Formula & Symmetry & Case & Functional & V/N [Å³/atom] & experimental value \\
\hline
Ti$_{3}$Co$_{3}$SnSi$_{2}$ & P$\bar{6}$2m & - & MACE-MPA-0 (machine-learned potential) & 14.2 & - \\
WRu$_{3}$O$_{8}$ & P2/m & +3% biaxial strain parallel to (001) & DFT (r2SCAN) & 10.9 & - \\
MgZnO$_{2}$ & P3m1 & - & BLYP & 12.5 & - \\
Mn$_{3}$PtO & P$\bar{4}$m2 & under uniaxial strain of -0.8% in the [110] direction & DFT (r2SCAN) & 13.4 & - \\
InH$_{3}$ & Pm$\bar{3}$m & - & SevenNet-l3i5 (machine-learned potential) & 14.0 & - \\
SrPbTi$_{2}$O$_{6}$ & I$\bar{4}$2m & - & SevenNet-0 (machine-learned potential) & 12.4 & - \\
Sc$_{2}$MnSe$_{4}$ & Fd$\bar{3}$m & under uniaxial strain of -3% in the [001] direction & SevenNet-l3i5 (machine-learned potential) & 24.6 & - \\
TiSnS$_{3}$Se & P3m1 & +1.6% biaxial strain parallel to (0001) & DFT (LDA) & 20.7 & - \\
PbGaAlTe$_{4}$ & I222 & - & DFT (PBE) & 32.9 & - \\
orthorhombic CrVO$_{4}$ & - & - & DFT (PBE) & 11.9 & volume = 11.38 Å³/atom (diffraction) \\
Sc$_{3}$AlN$_{4}$ & R$\bar{3}$m & - & PET-MAD-S 1.6 (machine-learned potential) & 10.5 & - \\
4H-SiC & - & +4.5% biaxial strain parallel to (0001) & AM05 & 11.1 & unstrained SiC (24-layer polytype, R3m): volume = 10.37 Å³/atom (diffraction) \\
HfZr$_{3}$Si$_{8}$ & C222 & - & PET-MAD-S 1.6 (machine-learned potential) & 16.5 & - \\
SrZn$_{5}$ & P6/mmm & - & MACE-MPA-0 (machine-learned potential) & 19.0 & SrZn5 (Pnma): volume = 19.59 Å³/atom (diffraction) \\
CdZnSn$_{2}$O$_{6}$ & R3 & +1.5% biaxial strain parallel to (10$\bar{1}$0) & DFT (LDA) & 12.0 & - \\
PBr$_{3}$ & P6$_{3}$ & - & r2SCAN+D3(BJ) & 33.4 & - \\
Ge$_{2}$Au$_{2}$Te$_{5}$ & P$\bar{3}$m1 & P$\bar{3}$m1 configuration, 0% heteroatomic pairs & rVV10 & 27.4 & - \\
TaOsMgZn & P4mm & at 8 GPa & DFT (PBEsol) & 15.2 & - \\
wolframite-type NiWO$_{4}$ & - & - & DFT (PBEsol) & 10.4 & volume = 10.65 Å³/atom (diffraction) \\
CoNi$_{3}$Si$_{8}$ & C2/m & - & PET-OMat-S (machine-learned potential) & 13.1 & - \\
RuCoSi$_{2}$ & P4/mmm & +3% biaxial strain parallel to (001) & SevenNet-l3i5 (machine-learned potential) & 12.2 & - \\
BaSnP$_{2}$O$_{8}$ & C2/m & under uniaxial strain of -3% in the [010] direction & DFT (PBE) & 14.7 & unstrained BaSnP2O8 (C2/m): volume = 14.13 Å³/atom (293 K, diffraction) \\
In$_{2}$Ga$_{5}$P$_{7}$ & R3m & - & DFT (PBE) & 22.8 & - \\
Ti$_{5}$Nb$_{2}$NiSi$_{8}$ & Pm & +1% biaxial strain parallel to (001) & DFT (r2SCAN) & 14.9 & - \\